[HSE06] V2Mo, (110) film, about 11 Å thick, with Si for the outermost V: computed electronic band gap = 0.00 eV
[r2SCAN] As2SSc6(010) slab (C2/m), 5.6 Å thick film: computed electronic band gap = 0.00 eV
[r2SCAN] PbO2 (Pnma), (001) surface, 11.3 Å film: computed electronic band gap = 0.45 eV [experiment: bulk PbO2 (β, P42/mnm): optical gap = 1.7 eV]
[HSE06] BrNZn2(100) slab (Pna21), 15.5 Å thick film: computed electronic band gap = 2.70 eV [experiment: bulk BrNZn2 (Pna21): band gap = 3.28 eV]
[HSE06] Ca2InIr2, (100) slab, ~10 Å thick, indexed on the ordered crystal's axes, outermost Ca replaced by Y: computed electronic band gap = 0.00 eV
[r2SCAN] F2Mg(010) slab (Pbcn), 5.6 Å thick film: computed electronic band gap = 7.33 eV [experiment: bulk F2Mg (P42/mnm): band gap = 12.0 eV]
[vdW-DF-cx] cubic antiperovskite OSnSr3: computed electronic band gap = 0.00 eV
[HSE12s] Cu2Pt(10-10) slab (P-3m1), 6.9 Å thick film: computed electronic band gap = 0.00 eV
[HSE06] Ag2MgPt5 (I4/mmm): computed electronic band gap = 0.00 eV
[HISS] Hf2IrO8Ti(010) slab (Cmm2), 10.1 Å thick film: computed electronic band gap = 0.00 eV
[HISS] BiO3Sc(001) slab (P21/c), 15.0 Å thick film: computed electronic band gap = 4.57 eV
[HSE03] Ag4Sc(110) slab (I4/m), 13.8 Å thick film: computed electronic band gap = 0.00 eV
[HSE06] Ba2PN3 (Cmcm), (110) surface, 10.9 Å film: computed electronic band gap = 1.53 eV
[HSE06] TlSe-type InGaTe2 (I4/mcm), (100) surface, 4.1 Å film: computed electronic band gap = 0.99 eV
[HSE06] C5Ti6, (110) slab, around 9 angstroms thick, outermost titanium swapped out for zirconium: computed electronic band gap = 0.00 eV
[HSE06] Cd2Hg2Mg5Se10Zn (Pm): computed electronic band gap = 1.46 eV
[HSE06] CIn2Ni6(111) slab (Fm-3m), 13.0 Å thick film: computed electronic band gap = 0.00 eV
[HISS] BaCuSe3Y(010) slab (P21/m), 6.1 Å thick film: computed electronic band gap = 2.22 eV
[PBEsol] Au3Pt(110) slab (P4/mmm), 6.1 Å thick film: computed electronic band gap = 0.00 eV
[HISS] AsIn3SSe2(100) slab (Pmn21), 10.3 Å thick film: computed electronic band gap = 2.17 eV
[SCAN+rVV10] Na2PdSe2(100) slab (Cmc21), 7.4 Å thick film: computed electronic band gap = 0.53 eV
[HSE06] CMgN2(11-20) slab (P63/mmc), 4.9 Å thick film: computed electronic band gap = 3.91 eV
[HSE06] L21 AlNi2Sc: computed electronic band gap = 0.00 eV
[HSE06] MgNi2Ta(110) slab (P4/mmm), 4.3 Å thick film: computed electronic band gap = 0.00 eV